Simulation summary

Calculations on AgTl2TaO4 in Cm with GGA-PBEsol yield a cell volume per atom of 18.2 Å3/atom.

Calculations on tetragonal PdInAgCu in P4mm with PET-OMAD-S (machine-learned potential) yield a formation energy from the elements of -0.08 eV atom⁻¹.

Calculations on alpha-Ga2O3 in R-3c (+3% biaxial strain in the (10-10) plane, other dimensions held) with HSE yield a calculated direct band gap of 4.025 eV. Experimentally, unstrained Ga2O3 (corundum, R-3c) has a smallest direct gap of 5.32 eV.

With r²SCAN, we obtain for SrSnC in P4/nmm (on the lattice of SrSnN) a density of electronic states g(E) within roughly 0.2 eV on either side of the Fermi level of 0.326 states/eV per atom, a polarization-averaged intraband plasma energy of 2.537 eV, a free-carrier plasma energy in the ab plane of 2.619 eV, an intraband plasma frequency ωp (E ∥ c) of 2.363 eV, a directionally averaged resistivity–mean free path product of 31.80 10⁻¹⁶ Ω m² and an ab-plane ρ × λ of 31.53 10⁻¹⁶ Ω m².

Calculations on orthorhombic B₂S₃ in Cmc2₁ (uniaxially strained by +1% along [100]) with r²SCAN yield an elastic strain energy of 0.760 meV per atom and a uniaxial stress (tension positive) of 1.673 GPa.

With GGA-PBEsol, we obtain for Cu3Au-type Ni₃Sn a density of electronic states g(E) within roughly 0.2 eV on either side of the Fermi level of 0.697 states/eV per atom and a mean carrier speed at the Fermi energy of 1.500 10⁵ m/s.

With MACE-MPA-0 (machine-learned potential), we obtain for CaY2Pt2Au in I4mm a lowest optical phonon frequency at Γ (imaginary shown as negative) of 29.86 cm^-1.

With r²SCAN, we obtain for Ge-I a lattice parameter along the a axis of 5.675 Å, a ρ of 5.280 g/cm³, a mean nearest-neighbour distance of 2.457 Å and an average distance from Ge to its 4 nearest neighbors of 2.457 Å. In the lab, Ge (Fd-3m) shows a = 5.658 Å (diamond, table headed low temperature) and a density of 5.32 g/cm³ (diamond, 298 K).

Calculations on tetragonal Pb₆CdSe₇ in I4/mmm with GFN1-xTB (tight binding) (remark: without LO-TO splitting) yield a maximum zone-center phonon frequency (no LO-TO splitting) of 170 cm^-1.

Calculations on tetragonal Hf₂NbCN₂ in I4/mmm with r²SCAN yield a calculated band gap of 0.00 eV.

With GFN1-xTB (tight binding), we obtain for orthorhombic GeSi₄C₅ in Imm2 a calculated band gap of 2.05 eV.

Calculations on monoclinic GaIn₃As₂PSb in Pm with r2SCAN+rVV10 (remark: doubtful: it includes the strain energy of another functional's geometry) yield a formation energy from the elements of -0.25 eV atom⁻¹.

Calculations on tetragonal SrCaNi₂Si₂ in P4mm with r²SCAN yield a density of electronic states g(E) within roughly 0.4 eV on either side of the Fermi level of 0.669 states/eV per atom and a max. Γ phonon freq. (computed cell) of 326.0 cm^-1.

Calculations on Sc2SnSe3S in Cm with PET-OMat-S (machine-learned potential) yield a formation energy from the elements of -1.36 eV atom⁻¹.

Calculations on monoclinic PbCd₃TeSSe₂ in Cm with PBEsol+D3(BJ) yield a calculated band gap of 1.28 eV.

With MS-PBEl, we obtain for tetragonal Ir₄Pd in I4/m a density of electronic states g(E) within roughly 0.4 eV on either side of the Fermi level of 1.036 states/eV per atom.

With GGA-PBEsol, we obtain for trigonal ReFePt in P3m1 (remark: not the ground state) a single-crystal elastic constant C12 of 141.6 GPa, a single-crystal elastic constant C13 of 140.6 GPa, a single-crystal elastic constant C33 of 530.3 GPa, a single-crystal elastic constant C44 of 126.8 GPa, a largest local spin magnetic moment μ_spin of 1.481 μ_B and a Poisson's ratio (Voigt–Reuss–Hill average) of 0.264.

Calculations on orthorhombic InTeS in Cmcm (3 GPa) with PET-OMAD-S (machine-learned potential) yield a cell volume per atom of 24.2 Å3/atom.

Calculations on cubic LiCuSe in F4̄3m with GGA-PBEsol yield a single-crystal elastic constant C44 of 41.01 GPa, a Poisson's ratio (Voigt–Reuss–Hill average) of 0.279, a polycrystalline longitudinal sound velocity of 4.592 km s⁻¹, a polycrystalline transverse sound velocity of 2.544 km s⁻¹ and a Debye temperature from elastic constants of 335.5 K.

Calculations on monoclinic NaAlSe₂ in C2/c ((001) in-plane biaxial strain of +0.8%) with HISS (remark: without LO-TO splitting) yield a maximum zone-center phonon frequency (no LO-TO splitting) of 439 cm^-1.

Calculations on Li2MgGeSeS3 in P1 with HSE yield a formation energy from the elements of -1.11 eV atom⁻¹.

Calculations on rhombohedral Mg₂Pb₃S₅ in R3̄m (uniaxially strained by -2% along [11̄00]) with MACE-MPA-0 (machine-learned potential) yield an elastic strain energy of 1.622 meV per atom and a uniaxial stress (tension positive) of -1.120 GPa.

With BEEF-vdW, we obtain for D019 WCo₃ in P6₃/mmc ((101̄0) in-plane biaxial strain of -3%) (remark: doubtful) a cell volume per atom of 11.2 Å3/atom. When unstrained WCo3 (P63/mmc) is measured, the volume is 11.69 Å³/atom (diffraction).

Calculations on tetragonal Mg₃Sc₄Zr in P4/mmm with r2SCAN+rVV10+SOC yield a calculated band gap of 0.00 eV.

Calculations on TiSnPtS6 in R3 (at 6 GPa) with PET-MAD-S 1.6+D3(BJ) (machine-learned potential) (remark: without LO-TO splitting) yield a maximum zone-center phonon frequency (no LO-TO splitting) of 366 cm^-1.

With BEEF-vdW, we obtain for rhombohedral ReB₂ in R3̄m ((101̄0) in-plane biaxial strain of +0.8%) a density of electronic states g(E) within roughly 0.2 eV on either side of the Fermi level of 0.308 states/eV per atom, an elastic strain energy of 2.390 meV per atom and a ⟨σ∥⟩ (tension positive) of 5.331 GPa.

With r2SCAN+rVV10, we obtain for YAl2GaN4 in Pmm2 a formation energy from the elements of -1.30 eV atom⁻¹.

With r²SCAN, we obtain for tetragonal Cd₂SnSiAs₄ in I4̄2m (+3.6% [100] uniaxial strain, lateral dimensions fixed) a mean nearest-neighbour distance of 2.506 Å, a minimum distance from As to its nearest neighbors of 2.409 Å and a distance from As to its farthest first-shell neighbor of 2.704 Å.

Calculations on orthorhombic CsRbLi₂Cl₄ in Amm2 with HSE06+BSE yield an Eb (lowest direct exciton) of 1.068 eV, an energy of the first bright exciton of 5.449 eV and a refractive index at 589 nm including excitonic effects of 1.734.

Calculations on rhombohedral NaLi₂WO₃F₃ in R3 with r²SCAN yield a static dielectric constant of 8.0.

With GGA-PBEsol, we obtain for wurtzite ZnS in P6₃mc (shear strain of +4.5% between the [11̄00] and [0001] directions) a lowest optical phonon frequency at Γ (imaginary shown as negative) of 68.72 cm^-1.

With optPBE-vdW, we obtain for tetragonal Zn₂GaPN₄ in I4̄ a single-crystal elastic constant C13 of 137.1 GPa, a single-crystal elastic constant C33 of 252.8 GPa, a single-crystal elastic constant C44 of 141.7 GPa, a Poisson's ratio (Voigt–Reuss–Hill average) of 0.258, a polycrystalline longitudinal sound velocity of 7.545 km s⁻¹ and a polycrystalline transverse sound velocity of 4.308 km s⁻¹.